DFT results

Calculations on ordered Hf<sub>0.25</sub>Zr<sub>0.75</sub>Se<sub>2</sub> [C2/m, #12] with WC (remark: doubtful: it includes the strain energy of another functional's geometry) yield a formation energy per atom of -1.33 eV per atom.

With PBEsol, we obtain for FeTeO<sub>4</sub> [Cmmm, #65] (remark: not the ground state) a formation energy per atom of -1.04 eV per atom.

With PBEsol, we obtain for ordered PbS<sub>0.5</sub>Se<sub>0.5</sub> [C2/m, #12] (remark: doubtful) an average electron effective mass of 0.13 m0.

With r2SCAN+SOC, we obtain for InGaSe<sub>3</sub> [R32, #155] a volume of 23.7 Å3/atom.

With PBEsol, we obtain for GdRh5 [P6/mmm] (on the lattice of GdCo5) a mean nearest-neighbor separation of 2.466 Å and an average distance from the Rh site to its first coordination shell of 2.407 Å.

With LDA, we obtain for WReS2Se2 [Pm] a density of states within about 0.4 eV of the Fermi energy of 0.392 states/eV per atom.

With PBEsol, we obtain for In<sub>2</sub>BAl<sub>2</sub>As<sub>5</sub> [R3m, #160] a volume of 23.0 Å3/atom.

With PBE, we obtain for Ho<sub>3</sub>Mn<sub>4</sub>Au<sub>4</sub> [Fmm2, #42] a formation energy per atom of -0.19 eV per atom.

With PBE, we obtain for rock salt lanthanum monoselenide [Fm-3m, #225] (at 6 GPa) (remark: without LO-TO splitting) a highest-frequency Γ mode without LO–TO splitting of 201 cm^-1.

Calculations on wurtzite boron nitride (-0.75% biaxial strain in the (0001) plane) with PBEsol yield a volume of 5.8 Å3/atom. When unstrained BN (F-43m) is measured, the volume is 5.91 Å³/atom (diffraction).

With r2SCAN, we obtain for Fe<sub>2</sub>CuNi<sub>5</sub> [Pmmm, #47] (+1% biaxial strain in the (001) plane) a density of states within about 0.2 eV of the Fermi energy of 0.549 states/eV per atom, a near-E<sub>F</sub> spin polarization of -49.86 % and a maximum local spin moment of 3.233 Bohr magnetons.

Calculations on ordered Mg<sub>0.5</sub>Cd<sub>0.5</sub>Te [Cm, #8] with SevenNet-l3i5 (machine-learned potential) yield a formation energy per atom of -0.67 eV per atom.

Calculations on ordered Ga<sub>0.2</sub>Al<sub>0.8</sub>N [R3m, #160] with LDA yield a theoretical electronic band gap of 2.83 eV.

Calculations on Au<sub>7</sub>Zn [P2/m, #10] (-1.5% uniaxial strain along [010]) with LDA yield a theoretical electronic band gap of 0.00 eV.

Calculations on TiGeO4 [Cmmm] (-1.6% biaxial strain in the (001) plane) with rigid-ion Morse (force field) yield a volume of 9.7 Å3/atom.

With revPBE, we obtain for FeCoB<sub>2</sub> [P2<sub>1</sub>/m, #11] (+4.5% uniaxial strain along [001], other dimensions held) a net spin moment of 0.29 μB per atom.

With PBE+D3(BJ), we obtain for In<sub>2</sub>NBr [R3m, #160] (remark: doubtful) a harmonic average of the effective mass of holes over crystal directions of 1.155 m0.

With PBEsol, we obtain for BC8 elemental tin (remark: without LO-TO splitting) a highest-frequency Γ mode without LO–TO splitting of 174 cm^-1. Experimentally, Sn (β-Sn, I41/amd) has a highest zone-centre phonon of 126.6 cm⁻¹ (Γ5 mode, zero-pressure value of fit to pressure data, Raman spectroscopy).

With PBE, we obtain for ordered CdS<sub>0.5</sub>Se<sub>0.5</sub> [P3m1, #156] (+2% uniaxial strain along [0001]) a mean lateral strain ε<sub>lat</sub> of -0.593 %.

With HSE06, we obtain for InGaSSe [P3m1, #156] a theoretical direct band gap of 1.352 eV.

With MACE-MPA-0 (machine-learned potential), we obtain for scandium sesquioxide (Sc<sub>2</sub>O<sub>3</sub>) [Pna2<sub>1</sub>, #33] a volume of 12.6 Å3/atom. In the lab, Sc2O3 (Ia-3) shows a volume of 11.80 Å³/atom (diffraction).

Calculations on Pd4Ni4Ge3Si5 [Pm] with MACE-MPA-0 (machine-learned potential) yield a formation energy per atom of -0.45 eV per atom.

Calculations on Ta<sub>3</sub>VTe<sub>8</sub> [P3m1, #156] with PBE yield a density of states within about 0.4 eV of the Fermi energy of 0.652 states/eV per atom, a near-E<sub>F</sub> spin polarization of -5.03 % and a maximum local spin moment of 1.144 Bohr magnetons.

With rev-vdW-DF2, we obtain for WHfTe4 [P3m1] (at 2 GPa) a unit-cell parameter a of 3.699 Å, a c of 13.35 Å, a crystallographic density D<sub>x</sub> of 9.164 g/cm3, a mean nearest-neighbor separation of 2.798 Å, a shortest Te nearest-neighbour distance of 2.760 Å and a d<sub>max</sub> from Te to its first coordination shell of 2.842 Å.

With LAK, we obtain for PtPd2CoSi4 [Pm] a density of states within about 0.2 eV of the Fermi energy of 0.223 states/eV per atom.

Calculations on TiTaRuAg [F-43m, #216] (at 2 GPa) with MACE-MPA-0 (machine-learned potential) yield a volume of 16.4 Å3/atom.

With PBE, we obtain for yttrium orthoniobate (YNbO<sub>4</sub>) [P2/c, #13] (-0.75% biaxial strain in the (010) plane) a d<sub>max</sub> from O to its first coordination shell of 1.976 Å and an out-of-plane strain ε<sub>⊥</sub> for the (010) orientation of 0.769 %.

With WC, we obtain for tantalum(IV) carbide (TaC) [Fm-3m, #225] (on the lattice of PaC) a density of states within about 0.2 eV of the Fermi energy of 0.505 states/eV per atom and a mean Fermi speed of 6.763 10⁵ m/s.

Calculations on In<sub>2</sub>Al<sub>4</sub>NSb<sub>5</sub> [P3m1, #156] (at 1.5 GPa) with LDA yield a density of states within about 0.4 eV of the Fermi energy of 0.141 states/eV per atom.

With revPBE, we obtain for Sr2TiPbO6 [P4/mmm] (at 6 GPa) a theoretical electronic band gap of 0.51 eV.

With HSE06@PBE, we obtain for ordered Si<sub>0.5</sub>Ge<sub>0.5</sub> [Pmma, #51] (+1% biaxial strain in the (001) plane) (remark: doubtful: the k-mesh, or the interpolation on it, may be too coarse) a theoretical electronic band gap of 0.82 eV. Experiment gives Si0.5Ge0.5 (alloy, amorphous) an optical gap of 1.45 eV (film, hydrogenated a-Si,Ge:H, about 50 at.% Ge, glow discharge, Tauc plot).

With PET-MAD-S 1.6 (machine-learned potential), we obtain for copper thiogallate (CuGaS<sub>2</sub>) [R3m, #160] a formation energy per atom of -0.55 eV per atom.